Within SevenNet-l3i5 (machine-learned potential), lutetium orthoniobate (LuNbO4) [P-4m2, #115] (remark: without LO-TO splitting) is found to have a highest zone-center phonon of 650 cm⁻¹.
Within PBE+D3(BJ), MoSeTe [P-6m2, #187] ((0001)-plane biaxial strain: +2%, cell clamped out of plane) is found to have a computed smallest direct gap of 0.483 eV.
Within Stillinger-Weber (force field), Zn3S2Te [P3m1, #156] is found to have an elastic constant C44 of 27.14 GPa, a Poisson's ratio (Hill average) of 0.344, a longitudinal speed of sound in a polycrystal of 5.743 km/s, a transverse speed of sound in a polycrystal of 2.804 km/s and an elastic Debye temperature of 330.3 K.
ordered Hf0.25Ti0.75O2 [Cmmm, #65] (+4.5% biaxial strain parallel to (010)) was studied in PET-OMat-S (machine-learned potential), where its energy relative to the unstrained cell equals 72.24 meV/atom and its mean in-plane stress, positive in tension equals 20.82 GPa.
When Fe0.5Ni0.5 (alloy, Fm-3m) is measured, the saturation moment per atom is 1.65 μB (magnetisation). Within TPSS, L10 NiFe [P4/mmm, #123] is found to have a magnetic moment of 1.60 μB per atom.
Within GGA-PBEsol, dicesium trisulfide (Cs2S3) [Cmc2_1, #36] is found to have an electron effective mass of 0.64 electron masses.
A freestanding sheet of tungsten(IV) telluride (WTe2) (strained +3% along both in-plane axes) was studied in GGA-PBEsol, where its computed smallest direct gap equals 0.893 eV.
Sr2ZrSnO6 [Pmm2] was studied in rigid-ion Morse (force field) (remark: doubtful; without LO-TO splitting), where its highest zone-center phonon equals 918 cm⁻¹.
Within LDA, a sheet of SnPtSe4 (+1% biaxial strain in its plane) is found to have an electron affinity of 4.90 eV.
Measurements on unstrained SrHfO3 (cubic perovskite, Pm-3m) find a band gap of 6.1 eV. Within HSE06@PBE, strontium hafnium oxide (SrHfO3) [Cmcm, #63] (ε = +1% along [100], all other strain components zero) is found to have a computed band gap of 5.72 eV.
Within r²SCAN, alpha-tungsten diphosphide (ε = +2.4% along [001], all other strain components zero) is found to have a mean distance to the nearest neighbour of 2.398 Å, a shortest distance from W to its first shell of neighbours of 2.495 Å and a longest distance from W to its first shell of neighbours of 3.192 Å.
Within mBJ, InGaAlN3 [P3m1] is found to have a computed smallest direct gap of 1.756 eV.